{"formula": "RaAu2Cl6 (radium gold chloride)", "sg": "Immm, #71", "xc": "HSE06 hybrid DFT", "computed Eg [eV]": 0.00}
{"formula": "Zr-Co-Ag compound Zr2Co2Ag", "sg": "Immm, #71", "xc": "HSE06 hybrid DFT", "remark": "doubtful: it relaxed to a cell whose proportions differ from the given one's by over 8%", "computed Eg [eV]": 0.00}
{"formula": "β-MoB", "sg": "Cmcm, #63", "xc": "vdW-DF3-opt2", "volume per atom [Å3/atom]": 10.3, "experiment": "MoB (I41/amd): volume 10.23 Å³/atom (diffraction)"}
{"formula": "CaSiSeO6", "sg": "P312, #149", "case": "with the lattice vectors of CaGeSeO6", "xc": "HSE06 hybrid DFT", "lowest ω_opt(Γ) (< 0 if imaginary) [1/cm]": 172.9}
{"formula": "rocksalt SrO", "case": "under uniaxial strain of -2.4% in the [111] direction", "xc": "rigid-ion Morse (force field)", "volume per atom [Å3/atom]": 16.9, "experiment": "unstrained SrO (Fm-3m): volume 14.99 Å³/atom (diffraction)"}
{"formula": "Pt2AgAu", "sg": "P2/m", "case": "+2% biaxial strain in the (001) plane, other dimensions held", "xc": "WC", "density of electronic states g(E) within roughly 0.2 eV on either side of the Fermi level [states/eV per atom]": 0.557, "⟨vF⟩ [10⁵ m/s]": 5.603}
{"formula": "AlIn2As3 (aluminum indium arsenide)", "sg": "P6322, #182", "xc": "HISS", "volume per atom [Å3/atom]": 21.2}
{"formula": "Sc9HfZr2", "sg": "Immm", "xc": "r2SCAN meta-GGA", "volume per atom [Å3/atom]": 24.0}
{"formula": "Ag-Rh-Ti compound AgRh4Ti5", "sg": "P4/mmm, #123", "xc": "DFT (PBEsol)", "remark": "without LO-TO splitting", "ω_max(Γ) [1/cm]": 293}
{"formula": "MoCu3", "sg": "Pmmn", "xc": "optPBE-vdW", "density of electronic states g(E) within roughly 0.2 eV on either side of the Fermi level [states/eV per atom]": 0.919}
{"formula": "InGaAl2N4 (indium gallium aluminum nitride)", "sg": "R-3m, #166", "case": "under uniaxial strain of -3% in the [0001] direction", "xc": "HSE06 hybrid DFT", "computed minimum vertical band gap [eV]": 3.860}
{"formula": "Hf-Zr-Cu compound HfZr2Cu", "sg": "P4/mmm, #123", "xc": "optB88-vdW", "volume per atom [Å3/atom]": 19.8}